Simulation summary

Crystal, Symmetry, Case, Functional, Remark, Result, expt.
In5PAs4, I-4m2, uniaxial strain ε = -1.5% along [110], DFT (LDA), -, cell volume per atom 27 Å^3/atom, -
Ni2MnGa, Fm-3m, +4.5% biaxial strain in the (111) plane, DFT (PBEsol), -, magnetic moment 1.0 μB/atom, unstrained Ni2MnGa (Fm-3m): saturation moment per atom 1.05 μB
WNbC, R3m, -, DFT (PBEsol), -, density ρ 12.29 g/cm3; mean nearest-neighbour (NN) spacing 2.129 Å; unit-cell parameter a 3.032 Å; unit-cell parameter c 14.71 Å; mean distance d_avg of the 3 nearest atoms from the Nb site 2.167 Å, -
NaCl-type SrTe, -, "-3.6% equibiaxial strain in (111), other strain components zero", DFT (PBEsol), -, εs 11, -
Mo2SeS3, -, "two-dimensional structure, biaxial in-plane strain ε = +1.6%", GFN1-xTB (tight binding), -, energy relative to the unstrained structure 5.115 meV per atom; mean normal membrane stress (tension positive) 1.584 N/m, -
LaBi2FeO6, R3, pressure: 10 GPa, LAK, doubtful, hole effective mass (harmonic mean over directions) 2.104 m0, -
BiSeI, Pnma, "+1.6% uniaxial strain along [010], other dimensions held", PBE+D3(BJ), -, theoretical min. direct gap 1.443 eV, "BiSeI (Pnma): smallest direct gap 1.39 eV (film, room-temperature photoluminescence peak)"
Cd3ZnCl8, -, two-dimensional structure, AM05, doubtful, hole effective mass (harmonic mean over directions) 1.314 m0, -
tetragonal CaCl2, -, pressure: 1.5 GPa, B3LYP, -, theoretical min. direct gap 7.225 eV, "CaCl2 (Pnnm) at ambient pressure: band gap 10.5 eV (single crystal, XPS and quantum yield)"
YScAlN3, Cm, uniaxial strain ε = +1% along [010], DFT (LDA), -, theoretical VBM–CBM gap 0.3 eV, -
IrNiSi, F-43m, -, DFT (LDA), doubtful: the cell is unstable against strain in DFT, single-crystal elastic constant C11 236.3 GPa; single-crystal elastic constant C12 231.9 GPa; single-crystal elastic constant C44 -36.40 GPa, -
Ti2CS2, I4/mmm, -, DFT (LDA), -, DOS within ~0.2 eV of EF 0.338 states/eV per atom, -
ThCo2, P6/mmm, -, rVV10, -, ⟨vF⟩ 1.320 10⁵ m/s, -
Sn2S3Se, Cm, pressure: 6 GPa, PBE+D3(BJ), -, cell volume per atom 21 Å^3/atom, -
BAlAsSb, P3m1, -, PBE0, -, theoretical VBM–CBM gap 1.9 eV, -
SiSe2, Ibam, -0.75% (100) biaxial strain, HSE06@PBE, -, theoretical min. direct gap 2.650 eV, -
TlI, -, two-dimensional structure, PBE0@PBE, -, electron affinity (EA) 1.9 eV, -
cubic ScN, -, -, AM05, -, cell volume per atom 11 Å^3/atom, volume 11.39 Å³/atom (diffraction)
low-temperature Mn4Al11, -, +3.6% (100) biaxial strain, DFT (LDA), doubtful, magnetic moment 0.2 μB/atom, -
PdFe, P-6m2, -, SevenNet-0 (machine-learned potential), -, Hill shear modulus 45.73 GPa; Hill-averaged Young's modulus 122.2 GPa; single-crystal elastic constant C11 143.2 GPa; single-crystal elastic constant C12 82.24 GPa; single-crystal elastic constant C13 98.47 GPa; single-crystal elastic constant C33 391.1 GPa, -
Ca2AsCl, P3m1, +1.5% biaxial strain in the (0001) plane, DFT (PBEsol), -, unit-cell parameter a 4.377 Å; unit-cell parameter c 7.154 Å; density ρ 2.665 g/cm3; mean nearest-neighbour (NN) spacing 2.818 Å; shortest As–neighbor distance in the first coordination shell 2.845 Å; d_max from As to its first coordination shell 2.962 Å, -
Sr2TiRuO6, I4/m, +1% biaxial strain in the (001) plane, MACE-MPA-0 (machine-learned potential), -, cell volume per atom 13 Å^3/atom, -
MgCoF5, C2/c, -, PBE+U, -, cell volume per atom 12 Å^3/atom, -
ZrTi3O8, P2/m, -3% (010) biaxial strain, rigid-ion Morse (force field), -, energy relative to the unstrained structure 28.84 meV per atom; average in-plane stress (tensile positive) -14.52 GPa, -
BiSbSe3, R3m, -, rev-vdW-DF2, -, single-crystal elastic constant C44 25.49 GPa; Poisson's ratio νH in the Hill approximation 0.243, -
SbSe2, C2/c, -, PET-MAD-S 1.6 (machine-learned potential), -, cell volume per atom 29 Å^3/atom, -
Sr3Zr2HfO9, P4/mmm, -, DFT (r2SCAN), -, effective mass of electrons 0.52 m0, -
WTe2, Pmn2_1, uniaxial strain ε = +1% along [010], PBE+D3(BJ), -, unit-cell parameter a 3.478 Å; unit-cell edge length b 6.326 Å; unit-cell parameter c 13.54 Å; density ρ 9.791 g/cm3; mean nearest-neighbour (NN) spacing 2.746 Å; shortest W–neighbor distance in the first coordination shell 2.710 Å, "WTe2 (orthorhombic Td, Pmn21): a = 3.496, b = 6.282, c = 14.073 Å (earlier experimental lattice parameter, on the paper's own axes); unstrained WTe2 (Pmn21): density 9.43 g/cm³"
SnIn2Se4, -, two-dimensional structure, DFT (r2SCAN), doubtful, workfunction 5.4 eV, -
Sb, Pm-3m, -, PBE+D3(BJ), doubtful, DOS within ~0.2 eV of EF 0.476 states/eV per atom, -
K2AgInCl6, Fm-3m, -, DFT (r2SCAN), -, Hill shear modulus 10.29 GPa; Hill-averaged Young's modulus 27.84 GPa; single-crystal elastic constant C11 53.93 GPa; single-crystal elastic constant C12 20.41 GPa; single-crystal elastic constant C44 7.34 GPa, -
Ta2WTiSi4, Pmm2, -, DFT (r2SCAN), -, E_form -0.2 eV/atom, -